{"compound": "SiGe3", "space_group": "P-4m2", "system": "+3.6% biaxial strain in the (001) plane", "method": "GFN1-xTB (tight binding)", "elastic strain energy [meV/atom]": 19.50, "average in-plane normal stress (+ tensile, − compressive) [GPa]": 3.486}
{"compound": "cubic BaCdFeH6", "space_group": "F-43m", "method": "SevenNet-0 (machine-learned potential)", "cell volume per atom [A^3/atom]": 11}
{"compound": "orthorhombic WMoS6", "space_group": "Cmmm", "method": "GGA-PBE", "ρ [g/cm3]": 3.488, "mean nearest-neighbour distance [Å]": 2.318, "lattice parameter along the a axis [Å]": 9.117, "b lattice parameter [Å]": 15.84, "unit-cell parameter c [Å]": 9.341, "avg. NN distance at the S site (2 neighbors) [Å]": 2.349}
{"compound": "Mn3AlC", "space_group": "Pm-3m", "observed": "saturation moment per atom = 0.75 μB (cubic perovskite)", "method": "GGA-PBEsol", "magnetic moment [μB/atom]": 0.8}
{"compound": "TiIrSi2", "space_group": "P21/m", "method": "r²SCAN", "min. Ir–1NN distance [Å]": 2.426, "longest Ir–X distance (X = first-shell neighbor) [Å]": 2.588}
{"compound": "Sc", "space_group": "Im-3m", "observed": "Sc (P63/mmc): volume = 24.97 Å³/atom (diffraction)", "method": "GGA-PBE", "cell volume per atom [A^3/atom]": 25}
{"compound": "orthorhombic RuNbO4", "space_group": "Cmmm", "method": "GGA-PBEsol", "cell volume per atom [A^3/atom]": 11}
{"compound": "hexagonal Sc6NiTe2", "space_group": "P-62m", "method": "GGA-PBEsol", "E_f [eV atom⁻¹]": -0.7}
{"compound": "indium(III) arsenide", "system": "-4.5% biaxial strain in the (001) plane", "observed": "unstrained InAs (zinc blende, F-43m): highest zone-centre phonon = 217.3 cm⁻¹ (300 K, Raman)", "method": "MACE-MPA-0 (machine-learned potential)", "remark": "without LO-TO splitting", "highest phonon wavenumber at q = 0 (without LO–TO splitting) [cm⁻¹]": 221}
{"compound": "AuSn8Sb", "space_group": "C222", "system": "at 8 GPa", "method": "PW91", "DOS within ~0.2 eV of EF [states/eV per atom]": 0.485}
{"compound": "tetragonal titania", "space_group": "P42/mnm", "system": "on the lattice of SnO2", "observed": "unstrained TiO2 (rutile, P42/mnm): smallest direct gap = 3.2 eV", "method": "GGA-PBEsol", "calculated minimum direct energy gap [eV]": 1.554}
{"compound": "hexagonal Pt2Ge", "space_group": "P63/mmc", "system": "at 4.5 GPa", "method": "r²SCAN", "DOS within ~0.2 eV of EF [states/eV per atom]": 0.452}
{"compound": "CoPtNi2Si4", "space_group": "Pm", "system": "+2% biaxial strain in the (010) plane", "method": "GGA-PBE", "longest Co–X distance (X = first-shell neighbor) [Å]": 2.844, "lattice strain Δd/d0 of the (010) planes [%]": -2.852}
{"compound": "tetragonal Ba2ZrSnO6", "space_group": "P4/mmm", "system": "-2.4% biaxial strain in the (110) plane", "method": "SevenNet-0 (machine-learned potential)", "cell volume per atom [A^3/atom]": 15}
{"compound": "trigonal In3GaSe3S", "space_group": "P3m1", "system": "+2% biaxial strain in the (0001) plane, other dimensions held", "method": "MACE-MPA-0+D3(BJ) (machine-learned potential)", "elastic strain energy [meV/atom]": 6.947, "average in-plane normal stress (+ tensile, − compressive) [GPa]": 1.873}
{"compound": "trigonal MoSSe", "space_group": "P3m1", "method": "rVV10", "ρ [g/cm3]": 5.819, "mean nearest-neighbour distance [Å]": 2.495, "lattice parameter along the a axis [Å]": 3.294, "unit-cell parameter c [Å]": 6.286, "avg. NN distance at the Mo site (6 neighbors) [Å]": 2.522}
{"compound": "hexagonal gallium(III) nitride", "space_group": "P63/mmc", "observed": "GaN (P63mc): volume = 11.52 Å³/atom (diffraction)", "method": "GFN1-xTB (tight binding)", "cell volume per atom [A^3/atom]": 11}
{"compound": "hexagonal Au2HgInSn", "space_group": "P-6m2", "method": "MACE-MPA-0 (machine-learned potential)", "incompressibility [GPa]": 55}
{"compound": "Ga2SeS", "space_group": "P3m1", "system": "at 4.5 GPa", "method": "PBE+D3(BJ)", "cell volume per atom [A^3/atom]": 21}
{"compound": "Ce2RuInO6", "space_group": "P4/mmm", "method": "SevenNet-0 (machine-learned potential)", "cell volume per atom [A^3/atom]": 13}
{"compound": "orthorhombic Zr3GeO8", "space_group": "Immm", "system": "+2% uniaxial strain along [010]", "method": "GGA-PBE", "calculated minimum direct energy gap [eV]": 2.057}
{"compound": "hexagonal beryllium", "space_group": "P63/mmc", "method": "GGA-PBEsol", "DOS within ~0.2 eV of EF [states/eV per atom]": 0.056}
{"compound": "Ag2CuSn", "space_group": "Fm-3m", "method": "GGA-PBEsol", "lattice parameter along the a axis [Å]": 6.478, "ρ [g/cm3]": 9.726, "mean nearest-neighbour distance [Å]": 2.805}
{"compound": "rhombohedral Al4P3As", "space_group": "R3m", "method": "PET-OMAD-S (machine-learned potential)", "shear modulus (VRH average) [GPa]": 40.74, "isotropic Young's modulus in the Voigt–Reuss–Hill (VRH) scheme [GPa]": 104.3, "second-order elastic constant C11 [GPa]": 141.4, "second-order elastic constant C12 [GPa]": 52.27, "second-order elastic constant C13 [GPa]": 43.19, "second-order elastic constant C33 [GPa]": 150.6}